First-principles data

Compound & Space group & System & Functional & Remark & Result & observed \\
\hline
cubic AlLaO3 & Pm-3m & +3% uniaxial strain along [110], other dimensions held & PBE0@PBE & - & theoretical band gap 5.58 eV & unstrained AlLaO3 (perovskite): band gap 5.6 eV (d-state bandgap) \\
ZrNbSiN & R3m & - & MACE-MPA-0 (machine-learned potential) & - & formation energy -0.85 eV/atom & - \\
Cs₂CdSeSO₆ & R3̄m & R3̄m atomic arrangement with 100% mixed pairs & r2SCAN & - & formation energy -1.56 eV/atom & - \\
Sc₃InGa₂N₆ & Cm & biaxial ε_∥ = +1.5%, (001) plane & MACE-MPA-0 (machine-learned potential) & - & volume 11.2 Å³/atom & - \\
NbWMo₂S₈ & P3m1 & - & GFN1-xTB (tight binding) & - & density of states within about 0.4 eV of the Fermi level 0.236 states/eV per atom & - \\
Au3InSb & P2/m & - & PBE & doubtful: it includes the strain energy of another functional's geometry & formation energy -0.06 eV/atom & - \\
MgZnO2 & P3m1 & at 5 GPa & GW (G0W0@PBE) & - & theoretical smallest direct gap 3.544 eV & MgZnO2 (alloy, P63mc): band gap 4.5 eV (film) \\
LaVZn₂ & P4/mmm & at the lattice parameters of LaMnZn₂ & WC & - & mean Fermi velocity 2.371 10⁵ m/s; spin polarisation near the Fermi level 25.90 %; largest spin moment on one atom 1.360 μB & - \\
Ge₂BiSbS₅ & R3m & ε_[0001] = -0.8%, uniaxial & rev-vdW-DF2 & - & mean transverse strain 0.160 % & - \\
Ni₂SiO₄ spinel & - & (001)-layered antiferromagnetic order & PBEsol+U & - & largest spin moment on one atom 1.710 μB & Ni2SiO4 (Pnma): ordered moment 2.03 μB (for Ni, 2 K, neutron powder diffraction) \\
Ta₂MoC₃ & P3̄m1 & - & PET-OMat-S (machine-learned potential) & - & volume 11.0 Å³/atom & - \\
Cu₅FeSe₆ & P3m1 & - & PET-OMat-S (machine-learned potential) & without LO-TO splitting & highest zone-center phonon frequency 246 cm-1 & - \\
Ca₃SnI₈ & P3m1 & - & LDA & - & volume 37.7 Å³/atom & - \\
ordered GaSe₀.₆₂₅S₀.₃₇₅ & P3m1 & - & PET-OMat-S+D3(BJ) (machine-learned potential) & - & elastic constant C44 10.18 GPa & - \\
alpha-GeS & - & external pressure of 2 GPa & MACE-MPA-0 (machine-learned potential) & - & volume 20.6 Å³/atom & GeS (Pnma) at ambient pressure: volume 20.54 Å³/atom (diffraction) \\
ordered TlGeBr₁.₅I₁.₅ & Cm & - & LAK & - & theoretical smallest direct gap 0.531 eV & - \\
rock-salt YN & - & ε_[110] = +1.6%, uniaxial & RPBE & - & volume 15.2 Å³/atom & unstrained YN (Fm-3m): volume 14.50 Å³/atom (diffraction) \\
NaAgHgTe2 & P-4m2 & - & PET-OMAD-S (machine-learned potential) & - & formation energy -0.26 eV/atom & - \\
ordered Hg₀.₅Zn₀.₅S & Cm & ε_[010] = +3%, uniaxial & SCAN & - & mean electron effective mass 0.10 m_e & - \\
ordered Ge₀.₁₂₅Si₀.₈₇₅ & Pm & - & PBEsol & without LO-TO splitting & highest zone-center phonon frequency 497 cm-1 & - \\
Rb₃Fe₂O₄ & Fdd2 & - & PBE+U & - & volume 18.3 Å³/atom & - \\
LaYO₃ & P3m1 & external pressure of 2.5 GPa & PBEsol & without LO-TO splitting & highest zone-center phonon frequency 500 cm-1 & - \\
CdV₂Se₄ & Fd3̄m & - & PBEsol & - & formation energy -0.57 eV/atom & - \\
Zn5HgSe2Te4 & P3m1 & - & Stillinger-Weber (force field) & - & bulk modulus 62 GPa & - \\